DFT results

DFT (PBE) run on polar orthorhombic zirconium dioxide, (100)-oriented surface, 8.0 Å film finished: calculated energy gap = 3.73 eV [expt.: bulk ZrO2 (P21/c): band gap = 5.3 eV]
DFT (PBE) run on B2 PdCu (Pm-3m), neutral Pd-on-Cu antisite, 32-atom cell, Cu-rich finished: E_form = 0.80 eV
DFT (PBEsol) run on monoclinic wolframite scandium niobate, (001)-oriented surface, 7.6 Å film finished: average nearest-neighbor distance = 1.913 angstrom, extent of the slab's atomic coordinates along the surface normal = 6.703 angstrom, minimum distance between any two atoms = 1.818 angstrom
DFT (PBEsol) run on Cd4SrBaP4 (C2/m) finished: V/N = 23.9 Å3/atom
PBE+rVV10L run on MoN (P63/mmc), neutral Mo vacancy (site 2 of 2), 32-atom cell, Mo-rich (remark: doubtful: it includes the strain energy of another functional's geometry) finished: E_form = -0.19 eV
LAK run on B2 ruthenium aluminide (Pm-3m) finished: D(E) averaged from about 0.4 eV below to about 0.4 eV above EF = 0.692 states/eV per atom
DFT (PBE) run on zinc-blende AlP (F-43m), neutral Al vacancy, 54-atom cell (remark: doubtful: the moment doesn't fit the electron count, so bands are partly filled on this k-mesh) finished: M_tot per cell = 1.25 μ_B, maximum atom-resolved spin moment = 0.129 μ_B
DFT (PBEsol) run on alpha-cristobalite silica, (100)-oriented surface, 5.0 Å film finished: calculated lowest direct band-gap energy E_dir = 5.788 eV [expt.: bulk SiO2 (P42/mnm): optical gap = 8.75 eV (single crystal, 290 K, optical absorption threshold)]
r2SCAN meta-GGA run on gadolinium scandate (GdScO3) (Pnma), (001)-oriented surface, 8.2 Å film (remark: doubtful: it includes the strain energy of another functional's geometry) finished: surface energy σ = 1.51 J/m^2
DFT (PBE) run on alpha′-gallium(III) sulfide (Cc), (010)-oriented surface, 13.1 Å film finished: ionization energy = 6.17 eV
DFT (PBEsol) run on Cu (Fm-3m), neutral N interstitial, 27-atom cell finished: D(E) averaged from about 0.4 eV below to about 0.4 eV above EF = 0.312 states/eV per atom
r2SCAN meta-GGA run on WIn5AlO12 (P1) finished: V/N = 11.9 Å3/atom
PW91 run on Al2NP (R3m), (11-20)-oriented surface, 8.6 Å film finished: surface energy σ = 0.53 J/m^2
RPBE run on InAlPAs (Cc), (010) surface, 12.2 Å film finished: calculated energy gap = 1.29 eV
PET-OMat-S+D3(BJ) (machine-learned potential) run on skutterudite rhodium triantimonide finished: enthalpy of formation = -0.37 eV atom⁻¹ [expt.: formation enthalpy = -140 kJ/mol (give or take 0.022, by direct synthesis calorimetry)]
DFT (PBEsol) run on Ru2TaTi (P4/mmm) finished: D(E) averaged from about 0.2 eV below to about 0.2 eV above EF = 0.773 states/eV per atom, average electron speed at the Fermi level = 3.463 10⁵ m/s, shear modulus (VRH average) = 86.51 GPa, VRH Young's modulus = 233.0 GPa, elastic stiffness c11 = 380.5 GPa, elastic stiffness c12 = 155.5 GPa
DFT (PBEsol) run on ordered Ga1.5Al0.5O3 (Cm) finished: V/N = 10.2 Å3/atom
r²SCAN+SOC run on cubic rhenium trioxide, vanadium dopant on a Re site, 1 in 8 (remark: doubtful: it includes the strain energy of another functional's geometry) finished: ΔE_sub = -1.54 eV
MACE-MPA-0 (machine-learned potential) run on Y2Si3N4O3 (P-421m), (100)-oriented surface, 7.6 Å film finished: surface energy σ = 2.18 J/m^2
DFT (PBE) run on Li2KPS4 (I-42m), (100)-oriented surface, 16.3 Å film finished: ionization energy = 5.81 eV
HSE06@PBE run on NbTaO5 (P21/m), (010)-oriented surface, 3.8 Å film finished: CBM depth below vacuum = 3.26 eV
DFT (PBE) run on Sn4Pd3NiZr4 (P-43m) finished: CBM effective mass = 0.50 m₀
DFT-LDA run on Sb4Se3Te3 (C2/m), (010) surface, 8.3 Å film finished: CBM depth below vacuum = 4.28 eV
DFT (PBEsol) run on rutile SnO2 (P42/mnm), neutral Sn vacancy, 24-atom cell finished: calculated widest gap in the density of states around EF = 1.112 eV, calculated gap between the highest occupied and lowest unoccupied levels = 0.000 eV [expt.: undoped SnO2 (P42/mnm): band gap = 3.62 eV (300 K)]
r2SCAN meta-GGA run on Ga3Al2Sb5 (R3m), (11-20) surface, 4.4 Å film (remark: doubtful: it includes the strain energy of another functional's geometry) finished: surface energy σ = 0.48 J/m^2
HSE06 hybrid DFT run on tetragonal copper(I) sulfide finished: calculated energy gap = 1.79 eV [expt.: Cu2S (phase not stated): band gap = 1.2 eV (0 K)]
r2SCAN meta-GGA run on anti-CdCl2-type Cs2O (R-3m) finished: V/N = 34.3 Å3/atom [expt.: volume = 33.10 Å³/atom (diffraction)]
DFT (PBE) run on tantala (Ta2O5) (Pmmn) finished: calculated widest gap in the density of states around EF = 2.317 eV, calculated gap between the highest occupied and lowest unoccupied levels = 2.317 eV [expt.: Ta2O5 (phase not stated): band gap = 3.9 eV]
revTPSS run on lithium aluminum oxide (LiAlO2) (P41212), (001)-oriented surface, 14.1 Å film finished: CBM depth below vacuum = 2.26 eV
DFT (PBEsol) run on Al3Ni2Co (P-3m1), Sn dopant on an Al site (SnAl) (next to 2 Co and 6 Ni), 1 in 18 finished: lattice parameter a = 4.051 angstrom, lattice constant c = 4.977 angstrom, average distance from the impurity site to the 8 nearest atoms = 2.553 angstrom, relative change in volume per atom = 1.754 %
MACE-MPA-0 (machine-learned potential) run on ordered Ga0.5Al0.5N (P3m1), Ge dopant on a Ga site (GeGa) (site 2 of 2), 1 in 8 finished: ΔE_sub = 1.10 eV
MACE-MPA-0 (machine-learned potential) run on ilmenite zinc metastannate finished: V/N = 11.9 Å3/atom